Simulation summary

According to PBE, Pt10In2CS (Pmmm) has a calculated bandgap of 0.0 eV. According to PBE+U, orthorhombic TbCrO<sub>3</sub> has a mean atomic volume of 11 A^3/atom. At the PET-OMat-S (machine-learned potential) level, MnCoPdNi (Pmmm, #47) shows a lowest zone-center optical phonon frequency (negative if imaginary) of 143.4 cm-1. According to r2SCAN, a sheet of Sn3PbS2Se2 (+1.5% biaxial strain in its plane) (remark: doubtful) has an E<sub>vac</sub> − E<sub>VBM</sub> of 4.8 eV. According to PBE, Mg5ZnO6 (P2/m) (remark: without LO-TO splitting) has a highest optical phonon frequency at Γ of 614 cm-1. At the LDA level, 4H-SnS<sub>2</sub> (P6<sub>3</sub>mc, #186) shows a calculated bandgap of 0.9 eV. As measured, SnS2 (P63mc) has a band gap of 2.22 eV (4-layer polytype, optical absorption). At the LDA level, MgSn<sub>5</sub>O<sub>6</sub> (Pm, #6) shows a calculated bandgap of 1.0 eV. At the PBEsol level, CaAl<sub>2</sub> (I4/mmm, #139) shows a DOS within ~0.2 eV of E<sub>F</sub> of 0.462 states/eV per atom. At the PET-OMAD-S (machine-learned potential) level, TaGe (F-43m, #216) shows a stiffness matrix element C11 of 114.2 GPa, a stiffness matrix element C12 of 93.52 GPa and a stiffness matrix element C44 of 0.21 GPa. According to PBEsol, NiSi<sub>2</sub> (I4/mmm, #139) has an enthalpy of formation of 0.0 eV/atom. When NiSi2 (Fm-3m) is measured, the formation enthalpy is -87 kJ/mol. At the PBEsol level, GdGa (Cmcm, #63) (+1% equibiaxial strain in (001)) shows a unit-cell parameter a of 4.302 Å, a cell length b of 11.01 Å, a unit-cell parameter c of 4.051 Å, a calculated density of 7.858 g/cm3, a mean distance to the closest neighbouring atom of 2.816 Å and a minimum distance from Gd to its nearest neighbors of 3.050 Å. When GdGa (Cmcm) is measured, a = 4.339, b = 11.01, c = 4.106 Å (on the paper's own axes). According to PBEsol, TaN (I4<sub>1</sub>md, #109) (+2% biaxial strain in (001), no Poisson relaxation) has an orientationally averaged effective hole mass (harmonic average) of 0.185 m₀, a total energy per atom referenced to zero strain of 23.62 meV/atom and a mean in-plane stress σ<sub>∥</sub> (positive = tensile) of 17.08 GPa. At the PBE+U level, La<sub>2</sub>FeAlO<sub>6</sub> (P4/mmm, #123) shows a total magnetic moment per atom of 0.5 μB/atom. According to MACE-MPA-0 (machine-learned potential), Sc<sub>2</sub>YAlO<sub>6</sub> (R3, #146) has a mean atomic volume of 12 A^3/atom. At the PET-OMat-S (machine-learned potential) level, NiCO<sub>3</sub> (R-3c, #167) shows a mean atomic volume of 9 A^3/atom. Experimentally, it has a volume of 8.98 Å³/atom (diffraction). According to PET-OMat-S (machine-learned potential), HfNbCN (P4/mmm) has a mean atomic volume of 12 A^3/atom.